ordered Rb0.25K0.75H in Pm-3m by DFT-PBEsol -> orientationally averaged electronic relative permittivity ε_r,∞ 2.878, directionally averaged long-wavelength refractive index 1.696, n_e − n_o 0.000
AlB2-type YB2 in P6/mmm, at 12 GPa by BLYP -> basal-plane ρλ 10.55 10⁻¹⁶ Ω m², c-axis resistivity–mean free path product 14.59 10⁻¹⁶ Ω m²
zinc-blende AlAs in F-43m, +1.6% uniaxial strain along [001] by PBE+D3 (remark: without LO-TO splitting) -> ω_max(Γ) 350 cm^-1 [measured: unstrained AlAs (zinc blende, F-43m): highest zone-centre phonon 363 cm⁻¹ (Raman)]
Janus SnSSe in P3m1 by SevenNet-l3i5+D3(BJ) (machine-learned potential) -> atomic volume 24.5 Å³/atom
ordered Sc0.5Al0.5N in P4/mmm, -1% uniaxial strain along [110] by GW (G0W0@PBEsol) -> calculated band gap E_g 1.79 eV
CaMg2N2 in P-3m1 by DFT-r2SCAN -> atomic volume 13.1 Å³/atom
RuIrAgCu in P3m1 by DFT-r2SCAN -> lowest optical phonon frequency at Γ (imaginary shown as negative) 55.11 cm^-1
antifluorite Na2Te, at 6 GPa by r²SCAN+D3(BJ) -> atomic volume 26.0 Å³/atom [measured: Na2Te (Fm-3m) at ambient pressure: volume 32.60 Å³/atom (diffraction)]
LaNi2P2 in I4/mmm by DFT-PBE -> density of states within about 0.2 eV of the Fermi energy 0.358 states/eV per atom
AlB2-type ZrB2, at 2.5 GPa by DFT-PBEsol -> elastic stiffness constant C33 468.3 GPa, elastic stiffness constant C44 274.1 GPa, Poisson's ratio (Voigt–Reuss–Hill average) 0.138, polycrystalline longitudinal sound velocity 9.731 km s⁻¹, v_t (polycrystal) 6.307 km s⁻¹, Debye characteristic temperature from elastic data 956.4 K [measured: ZrB2 (P6/mmm) at ambient pressure: C33 436.1 GPa (single crystal, 300 K), Poisson's ratio 0.135 (single crystal, 300 K, rectangular parallelepiped resonance), Debye temperature 585 K (calorimetric, low temperature, acoustic modes only convention, low-temperature heat capacity); ZrB2 (hexagonal, P6/mmm) at ambient pressure: C44 248 GPa]
ordered AlSe0.5S0.5 in R3m by DFT (LDA) -> elastic stiffness constant C13 10.53 GPa, elastic stiffness constant C33 35.25 GPa, elastic stiffness constant C44 9.19 GPa, Poisson's ratio (Voigt–Reuss–Hill average) 0.246
rutile GeO2 in P42/mnm, +0.5% biaxial strain in the (001) plane by DFT-PBEsol -> v_t (polycrystal) 4.604 km s⁻¹, Debye characteristic temperature from elastic data 718.7 K [measured: unstrained GeO2 (rutile, P42/mnm): transverse speed of sound 4.9 km/s (298 K); unstrained GeO2 (tetragonal, P42/mnm): Debye temperature 870 K]
TaTiC2 in R-3m by DFT (LDA) -> formation energy per atom -0.87 eV atom⁻¹
CaZn2As2 in P-3m1, on the lattice of CaZn2P2 by r²SCANh -> calculated band gap E_g 1.43 eV
rock-salt ScN in Fm-3m, +1.5% biaxial strain in the (001) plane by PW91 -> density of states within about 0.2 eV of the Fermi energy 0.020 states/eV per atom, strain energy 6.370 meV/atom, average in-plane stress (tensile positive) 5.972 GPa
MoP in P-6m2, -0.5% uniaxial strain along [11-20] by PET-OMAD-S (machine-learned potential) -> strain energy 0.204 meV/atom, σ (uniaxial, tension positive) -1.006 GPa
InBPSb in R3m, -1.5% biaxial strain in the (0001) plane by r²SCAN+rVV10 -> m_h* (harmonic average over directions) 0.176 m_e, strain energy 5.701 meV/atom, average in-plane stress (tensile positive) -2.795 GPa
TaVMoC2 in R3m by DFT-PBEsol -> room-temperature resistivity 31.4 micro-ohm cm
MoSi3C4 in P3m1 by GFN1-xTB (tight binding) -> atomic volume 12.0 Å³/atom
BeAlNi2 in Fm-3m by PET-OMAD-S (machine-learned potential) -> shear modulus (VRH average) 39.40 GPa, Hill Young's modulus E_H 109.7 GPa, ω_max(Γ) of the simulation cell 401.4 cm^-1, mixing energy relative to BeNi and AlNi in the Pm-3m structure 45.78 meV/atom, Poisson's ratio (Voigt–Reuss–Hill average) 0.392
rock-salt RbI by PBEsol0 -> calculated band gap E_g 5.52 eV [measured: band gap 6.1 eV (rocksalt)]
wurtzite BeO in P63mc, at 12 GPa by WC -> electron effective mass m* 0.58 m_e
AlAg3 in Pm-3m by DFT-PBEsol -> bulk modulus 119 GPa
zinc-blende BeSe, -2.25% biaxial strain in the (001) plane, other dimensions held by GW (G0W0@PBE) -> calculated band gap E_g 3.60 eV [measured: unstrained BeSe (F-43m): band gap 4.2 eV]
NbAs2 in C2/m by DFT-PBEsol -> shear modulus (VRH average) 97.63 GPa, Hill Young's modulus E_H 237.4 GPa, Poisson's ratio (Voigt–Reuss–Hill average) 0.216, polycrystalline longitudinal sound velocity 5.960 km s⁻¹, v_t (polycrystal) 3.588 km s⁻¹, Debye characteristic temperature from elastic data 453.1 K
SrGaSiH in P3m1, +2% biaxial strain in the (0001) plane, other dimensions held by DFT-PBEsol (remark: doubtful) -> nearest-neighbor distance averaged over all atoms 2.121 angstrom
CsCl-type ScMg by PET-MAD-S 1.6 (machine-learned potential) -> bulk modulus 52 GPa
IrAgCu2 in I-4m2 by AM05 (remark: doubtful: it includes the strain energy of another functional's geometry) -> formation energy per atom 0.33 eV atom⁻¹
TiCoAg2 in P4mm by PET-OMat-S (machine-learned potential) -> elastic stiffness constant C44 50.63 GPa, Poisson's ratio (Voigt–Reuss–Hill average) 0.350, polycrystalline longitudinal sound velocity 4.243 km s⁻¹, v_t (polycrystal) 2.037 km s⁻¹, Debye characteristic temperature from elastic data 271.7 K
Al in Fm-3m, +2% uniaxial strain along [001], other dimensions held by vdW-DF -> density of states within about 0.2 eV of the Fermi energy 0.429 states/eV per atom, mean Fermi speed 14.59 10⁵ m/s, isotropically averaged Drude plasma energy 12.53 eV, in-plane Drude plasma frequency 12.46 eV, c-axis unscreened plasma energy 12.67 eV, direction-averaged ρλ 5.046 10⁻¹⁶ Ω m² [measured: unstrained Al (Fm-3m): plasma energy 14.8 eV, plasma energy 12.5 eV (298 K, intraband Drude strength, optical), plasma energy 14.9 eV, product of resistivity and mean free path 7.6 10⁻¹⁶ Ω m² (single crystal, by Fuchs' model, residual resistivity against thickness)]
rock-salt BaO by DFT-PBE -> calculated band gap E_g 2.10 eV [measured: band gap 3.8 eV (cubic, 300 K)]
rock-salt ZrN in Fm-3m by DFT-PBEsol -> density of states within about 0.2 eV of the Fermi energy 0.328 states/eV per atom, mean Fermi speed 10.30 10⁵ m/s, isotropically averaged Drude plasma energy 8.890 eV, direction-averaged ρλ 6.642 10⁻¹⁶ Ω m² [measured: ZrN (Fm-3m): plasma energy 7.66 eV (film, 295 K, Drude-Lorentz fit to published optical spectra)]